Calculated properties

the SnSiGe2 (11-20) surface in R3m, no. 160 (d_slab = 6.2 Å, hydrogen termination) was studied in DFT (PBEsol), where its electron affinity equals 3.42 eV.
Within GFN1-xTB (tight binding), Al3GaAs3Sb in Pm is found to have a volume of 23.0 Å³ per atom.
NbMoReS6 in Cm, no. 8 was studied in r2SCAN+D3(BJ), where its hole mass (harmonic mean over directions) equals 0.838 m_e.
the B2NP (11-20) surface in R3m, no. 160 (slab thickness = 7.2 Å) was studied in DFT (PBEsol), where its electron affinity equals 4.92 eV.
Within DFT (PBEsol), a sheet of WMo2S6 in Cm (2 layers) (remark: doubtful) is found to have an electron affinity of 4.13 eV.
Within DFT (PBEsol), Al_Si (next to 2 Ge, 3 Mo, 3 Si and 2 W) in W2MoGe2Si4 in Cm, no. 8 (sublattice concentration 1/12) is found to have a lattice constant a of 8.605 Å, a lattice constant b of 3.233 Å, a lattice constant c of 9.714 Å, a mean distance from the doped site to its 10 nearest neighbours of 2.652 Å and a change in volume per atom of 0.532 %.
BaMnAu2 in P4/mmm, no. 123 was studied in DFT (PBE), where its density of states within about 0.2 eV of the Fermi level equals 0.652 states/eV per atom, its mean Fermi velocity equals 4.710 10⁵ m/s, its spin polarisation near the Fermi level equals -42.65 % and its largest spin moment on one atom equals 3.982 μB.
Within HSE06@PBE, a 2D sheet of beta-gallium monosulfide (4L) is found to have an ionization potential of 6.19 eV. When GaS (P63/mmc) is measured, the ionisation energy is 6.5 eV (ultraviolet photoemission in ultrahigh vacuum).
Within DFT-LDA, TaNbWVO8 in Pm, no. 6 is found to have a mean distance from Nb to its 6 nearest neighbours of 2.034 Å and a mean distance from Ta to its 6 nearest neighbours of 2.009 Å.
Within MACE-MPA-0 (machine-learned potential), Co4Pt3Pd in Cmmm, no. 65 is found to have a bulk modulus of 215 GPa.
Within DFT-LDA, HgZnSeTe in R3m is found to have a formation energy of -0.26 eV per atom.
NbW2Mo in C2/m, no. 12 was studied in DFT-LDA, where its density of states within about 0.4 eV of the Fermi level equals 0.476 states/eV per atom.
Within DFT (PBE), TaSi2 in Fddd is found to have a volume of 14.8 Å³ per atom. When TaSi2 (P6422) is measured, the volume is 14.47 Å³/atom (diffraction).
Within DFT (PBEsol), a (11-20) slab of MgGeN2 (magnesium germanium nitride) in P3m1, no. 156 (slab thickness = 6.4 Å) is found to have a mean distance to the nearest neighbour of 1.859 Å, a distance between the film's outermost nuclei of 5.262 Å and a shortest distance between two atoms of 1.748 Å.
Within rev-vdW-DF2, HfZr2TiSe8 in P2/m is found to have a density of states within about 0.4 eV of the Fermi level of 0.230 states/eV per atom.
Within SevenNet-0 (machine-learned potential), Bi_Nb in Nb2CN in P-3m1, no. 164 (doped at 1 in 18, biaxially strained by +2% in the (0001) plane) is found to have a substitution energy of 6.02 eV.
Within DFT (PBE), the WPt (110) surface in P4/mmm, no. 123 (slab thickness = 11.6 Å) is found to have a density of states within about 0.2 eV of the Fermi level of 0.899 states/eV per atom.
Within r2SCAN meta-GGA, Cu_Mg in parascandolaite (potassium trifluoromagnesate) (x_Cu = 25%) is found to have a net spin moment of the cell of 1 μB and a largest spin moment on one atom of 0.795 μB.
The (100) surface of Ga4AlP2As3 in I-4m2 (5.9 Å film) was studied in DFT-LDA, where its electron affinity equals 5.13 eV.
Cl_O in Al6O in R-3m, no. 166 (x_Cl = 25%) was studied in r2SCAN meta-GGA, where its lattice constant a equals 7.336 Å, its lattice constant c equals 19.20 Å, its mean distance from the doped site to its 3 nearest neighbours equals 2.760 Å and its change in volume per atom equals -0.738 %.
Within DFT (PBE), WGeSi in I4mm, no. 107 is found to have a bulk modulus of 195 GPa.
Within PBE0@PBE, InGaAsP in P3m1, no. 156 is found to have a calculated smallest direct gap of 1.362 eV.
Within DFT-LDA, a (10-10) slab of MoB2 (molybdenum diboride) in P63/mmc, no. 194 (slab thickness = 5.0 Å) (remark: doubtful: it includes the strain energy of another functional's geometry) is found to have a surface energy of 2.96 J/m².
Within r2SCAN meta-GGA, the RuRhAl2 (110) surface in P4/mmm, no. 123 (slab thickness = 8.4 Å) is found to have a work function of 4.71 eV.
Within r2SCAN meta-GGA, Ge_In in In2AlP2Sb in I-4m2, no. 119 (sublattice concentration 1/10) is found to have a lattice constant a of 4.207 Å, a lattice constant c of 17.88 Å, a mean distance from the doped site to its 4 nearest neighbours of 2.561 Å and a change in volume per atom of -0.446 %.
Within BLYP+D3, As_Se (next to 3 Sb) in a sheet of BiSbSe3 (sublattice concentration 1/21) (remark: doubtful: the moment doesn't fit the electron count, so bands are partly filled on this k-mesh) is found to have a net spin moment of the cell of 0.693 μB and a largest spin moment on one atom of 0.107 μB.
Within DFT (PBEsol), Cd_Sc in Sc2GaN3 in Cmc21, no. 36 (sublattice concentration 1/12) is found to have a substitution energy of 5.74 eV.
Within PBEsol+D3, the Cu3Sn (0001) surface in P63/mmc, no. 194 (slab thickness = 4.3 Å) is found to have a work function of 4.49 eV.
Within PET-OMAD-S (machine-learned potential), the AuCu2Sn (100) surface in Ama2, no. 40 (slab thickness = 4.3 Å) is found to have a surface energy of 0.98 J/m².
Zr_Mn⁰ in cubic Laves phase ZrMn2 (supercell size: 24 atoms, chemical potential limit: Zr-rich) was studied in DFT (PBEsol), where its formation energy equals 0.96 eV.
Within DFT (PBE), HfTiNb2Ge8 in C222 is found to have a density of states within about 0.4 eV of the Fermi level of 0.346 states/eV per atom and an energy of mixing from TiNbGe4 and HfNbGe4 in the F222 structure of 0.397 meV/atom.
Within AM05, RuGa3 in P42/mnm, no. 136 is found to have a calculated widest gap near the Fermi level of 0.335 eV and a calculated gap between filled and empty levels of 0.335 eV.